Computed values

formula & symmetry & system & functional & result & experimental value \\
\hline
LiWN2 & P63/mmc & no spin & r2SCAN & calculated density 9.46 g/cm³; cohesive energy 5.47 eV per atom; D(EF) 0.67 per eV per atom & - \\
LaBiV2O8 & I-4m2 & - & r2SCAN+rVV10 & formation energy from the elements -2.73 eV per atom & - \\
rhodium oxyhydroxide & Pmn21 & - & optB86b-vdW & net magnetic moment μ 0.00 μB per atom & - \\
SrCaCuO3 & Imm2 & - & r2SCAN & calculated energy band gap 1.13 eV & - \\
CeCuP & P63/mmc & - & r2SCAN & shear modulus 70 GPa; Young modulus 169 GPa & - \\
Cu3Fe4ScO12 & Im-3 & - & r2SCAN+U & formation energy from the elements -1.53 eV per atom & - \\
delafossite CuCoO2 & - & - & r2SCAN & V/N 9.8 Å^3/atom & volume = 10.05 Å³/atom (diffraction) \\
Mg2SnS4 & I-4 & - & r2SCAN & calculated density 2.83 g/cm³; E_hull (compound itself excluded from the hull) 69 meV per atom; cohesive energy 3.74 eV per atom & Mg2SnS4 (orthorhombic, Pnma): density = 3.237 g/cm³ (single crystal, calculated from X-ray cell) \\
HgSi2O5 & C2 & - & DD-r2SCANH with spin-orbit coupling & minimum direct energy gap less the fundamental gap with the dielectric-dependent hybrid DD-r²SCANH 0.35 eV & - \\
Ca2Fe2SbO8 & C2 & - & r2SCAN & largest atom-resolved magnetic moment 3.83 μB; magnetization 0.00 T; lowest energy among non-FM spin configurations, referenced to FM -48 meV per magnetic atom & - \\
ReFeB & Pnma & - & PBE & V/N 10.0 Å^3/atom & - \\
AgPdCrF6 & R3 & - & PBE & largest atom-resolved magnetic moment 2.15 μB; magnetization 0.09 T; lowest energy among non-FM spin configurations, referenced to FM -75 meV per magnetic atom & - \\
(ClO2)RuF6 & P2/c & - & r2SCAN+rVV10 & net magnetic moment μ 0.00 μB per atom & - \\
GdAg4In & F-43m & - & r2SCAN & V/N 20.2 Å^3/atom & - \\
La2MnSiN4 & I-4 & - & r2SCAN & net magnetic moment μ 0.00 μB per atom & - \\
RaGe3 & R-3m & - & r2SCAN & net magnetic moment μ 0.00 μB per atom & - \\
MnFeSiO4 & Cmc21 & - & r2SCAN+U & calculated density 4.49 g/cm³; E_hull (compound itself excluded from the hull) 36 meV per atom & MnFeSiO4 (olivine, Pnma): density = 4.249 g/cm³ (298 K, X-ray diffraction) \\
Ce2MgSn2 & P4/mbm & - & r2SCAN & V/N 29.0 Å^3/atom & - \\
VNiB & P-62m & - & r2SCAN & bulk elastic modulus 278 GPa & - \\
Sc2TiPt5 & P4/mmm & - & PBE & formation energy from the elements -0.95 eV per atom & - \\
Fe2V3O8 & Cmc21 & - & r2SCAN+U & formation energy from the elements -2.18 eV per atom & - \\
ordered FeSe1.5S0.5 & P21 & - & r2SCAN & calculated energy band gap 0.52 eV & - \\
Li3Ni3In2 & Pn-3m & - & r2SCAN & V/N 13.7 Å^3/atom & - \\
SbOF & P21/m & - & PBE & V/N 16.8 Å^3/atom & SbOF (Pnma): volume = 16.62 Å³/atom (diffraction) \\